Task: estimate the r2SCAN meta-GGA result for Sc4CSeS2 (Cmme).
Answer: calculated density 4.004 g/cm3, mean nearest-neighbor separation 2.439 Å, cell parameter a 7.278 Å, b lattice parameter 10.47 Å and lattice parameter c 7.290 Å

Q: What does DFT (PBEsol) give for CsAgGeF₆ (P312)?
A: The calculated density is 4.000 g/cm3, the mean nearest-neighbor separation is 2.018 Å, the cell parameter a is 5.877 Å, the lattice parameter c is 5.932 Å and the mean bond length between the Ag site and its 6 nearest neighbours is 2.439 Å.

Task: estimate the r²SCAN+rVV10 result for Ti₃Te₄ (R-3m).
Answer: calculated density 5.991 g/cm3, mean nearest-neighbor separation 2.720 Å, cell parameter a 3.717 Å, lattice parameter c 45.46 Å and mean bond length between the Ti site and its 6 nearest neighbours 2.820 Å

Q: What does DFT (PBEsol) give for ordered Mg₀.₅Hg₀.₅Se (P-4m2)?
A: The calculated density is 5.770 g/cm3, the mean nearest-neighbor separation is 2.604 Å, the cell parameter a is 4.296 Å, the lattice parameter c is 11.94 Å and the mean bond length between the Mg site and its 4 nearest neighbours is 2.577 Å.

Q: What does r2SCAN meta-GGA give for CdTiTeO₆ (P-31c)?
A: The calculated density is 5.730 g/cm3, the mean nearest-neighbor separation is 1.976 Å, the cell parameter a is 5.168 Å and the lattice parameter c is 9.620 Å.

Task: estimate the r2SCAN meta-GGA result for Hf₂Ga₃ (Cmcm).
Answer: calculated density 10.64 g/cm3

Q: What does DFT (PBEsol) give for Sc₅In₃ (Cmmm)?
A: The calculated density is 5.339 g/cm3, the mean nearest-neighbor separation is 2.998 Å, the cell parameter a is 6.978 Å, the b lattice parameter is 10.13 Å, the lattice parameter c is 5.007 Å and the minimum pair distance r_min around In sites is 2.952 Å.

Q: What does HSE06 hybrid DFT give for Mg₆TiO₈ (Fm-3m) (uniaxially strained by +2% along [001])?
A: The calculated density is 3.541 g/cm3, the mean nearest-neighbor separation is 2.027 Å, the shortest Mg–neighbor distance in the first coordination shell is 2.095 Å, the d_max from Mg to its first coordination shell is 2.153 Å and the mean transverse normal strain is -0.509 %.

Task: estimate the r2SCAN meta-GGA result for ordered Ti₂Te₂.₅S₀.₅ (C2/m).
Answer: calculated density 6.077 g/cm3, mean nearest-neighbor separation 2.586 Å, cell parameter a 16.87 Å, b lattice parameter 3.705 Å, lattice parameter c 7.713 Å and angle β between the conventional lattice vectors a and c 102.5 deg

Q: What does r2SCAN meta-GGA give for NaSnSb (P63mc)?
A: The calculated density is 4.582 g/cm3, the mean nearest-neighbor separation is 3.030 Å, the cell parameter a is 4.316 Å, the lattice parameter c is 11.84 Å and the mean bond length between the Sn site and its 3 nearest neighbours is 2.895 Å.

Q: What does DFT (PBEsol) give for Mn₄GaAlN₂ (P-6m2)?
A: The calculated density is 6.853 g/cm3, the mean nearest-neighbor separation is 2.096 Å, the cell parameter a is 2.791 Å, the lattice parameter c is 12.38 Å and the mean bond length between the Mn site and its 3 nearest neighbours is 1.932 Å.

Task: estimate the r2SCAN meta-GGA result for Hf₃Fe₄Ga (R-3m).
Answer: calculated density 12.09 g/cm3, mean nearest-neighbor separation 2.593 Å, cell parameter a 4.314 Å, lattice parameter c 21.20 Å and mean bond length between the Ga site and its 8 nearest neighbours 2.649 Å

Q: What does r²SCAN+D3(BJ) give for C₈H₁₈N₂Se₄ (C2/m)?
A: The calculated density is 2.035 g/cm3, the mean nearest-neighbor separation is 1.202 Å, the cell parameter a is 14.74 Å, the b lattice parameter is 7.321 Å, the lattice parameter c is 6.942 Å and the angle β between the conventional lattice vectors a and c is 93.53 deg.

Q: What does r2SCAN meta-GGA give for Ca2HfTi3Ir4 (C222)?
A: The calculated density is 9.699 g/cm3, the mean nearest-neighbor separation is 2.696 Å, the cell parameter a is 6.049 Å, the b lattice parameter is 10.93 Å, the lattice parameter c is 6.062 Å and the mean bond length between the Ti site and its 4 nearest neighbours is 2.564 Å.

Q: What does rev-vdW-DF2 give for GeSeTe (P3m1)?
A: The calculated density is 6.294 g/cm3, the mean nearest-neighbor separation is 2.797 Å, the cell parameter a is 4.018 Å, the lattice parameter c is 5.269 Å and the mean bond length between the Ge site and its 6 nearest neighbours is 2.812 Å.
Experimentally, GeSeTe (β) has a density of 5.2 g/cm³ (after shock compression).

Q: What does r2SCAN meta-GGA give for Sc₂HfPd (P4/mmm)?
A: The calculated density is 7.603 g/cm3, the mean nearest-neighbor separation is 2.923 Å, the cell parameter a is 3.300 Å, the lattice parameter c is 7.518 Å and the mean bond length between the Hf site and its 14 nearest neighbours is 3.287 Å.

Q: What does DFT (PBEsol) give for Ag₃In₄ (C2/m)?
A: The calculated density is 8.184 g/cm3, the mean nearest-neighbor separation is 2.783 Å, the cell parameter a is 7.575 Å, the b lattice parameter is 4.449 Å, the angle β between the conventional lattice vectors a and c is 105.1 deg and the mean bond length between the Ag site and its 8 nearest neighbours is 2.831 Å.

Task: estimate the DFT (PBEsol) result for IrNi₆Au (P4/mmm).
Answer: calculated density 13.16 g/cm3, mean nearest-neighbor separation 2.513 Å, cell parameter a 3.601 Å, lattice parameter c 7.217 Å and mean bond length between the Ir site and its 12 nearest neighbours 2.517 Å

Q: What does r²SCAN+D3(BJ) give for C2N2S3 (Pnma)?
A: The calculated density is 1.869 g/cm3, the mean nearest-neighbor separation is 1.440 Å, the cell parameter a is 9.958 Å, the b lattice parameter is 12.71 Å, the lattice parameter c is 4.161 Å and the S-site bond distance averaged over the first neighbor shell is 1.877 Å.
When it is measured, a = 10.06, b = 12.715, c = 4.24 Å (diffraction, on the paper's own axes).

Task: estimate the r2SCAN meta-GGA result for Pd₃Al (Fm-3m).
Answer: calculated density 9.819 g/cm3, mean nearest-neighbor separation 2.669 Å, cell parameter a 6.164 Å and minimum pair distance r_min around Pd sites 2.669 Å

Q: What does r2SCAN meta-GGA give for Rh2Au4In7Sn (Pm)?
A: The calculated density is 10.28 g/cm3, the mean nearest-neighbor separation is 2.739 Å, the cell parameter a is 7.420 Å, the b lattice parameter is 4.243 Å, the lattice parameter c is 10.14 Å and the angle β between the conventional lattice vectors a and c is 104.0 deg.

Q: What does HSE06 hybrid DFT give for ordered Mg₀.₅Cd₀.₅Te (P1) (Cm chemical order, 58% hetero-pairs)?
A: The calculated density is 4.713 g/cm3 and the mean nearest-neighbor separation is 2.807 Å.

Task: estimate the HSE06+D3 result for C₁₀H₄Cl₂N₄Te₄ (P2₁/c).
Answer: calculated density 3.217 g/cm3, mean nearest-neighbor separation 1.393 Å, cell parameter a 4.571 Å, b lattice parameter 24.82 Å, lattice parameter c 8.104 Å and angle β between the conventional lattice vectors a and c 121.3 deg

Q: What does DFT (PBEsol) give for Ag₄Cu₃ (I4/mmm)?
A: The calculated density is 10.24 g/cm3, the mean nearest-neighbor separation is 2.612 Å, the cell parameter a is 2.801 Å, the lattice parameter c is 25.70 Å and the mean bond length between the Ag site and its 14 nearest neighbours is 2.913 Å.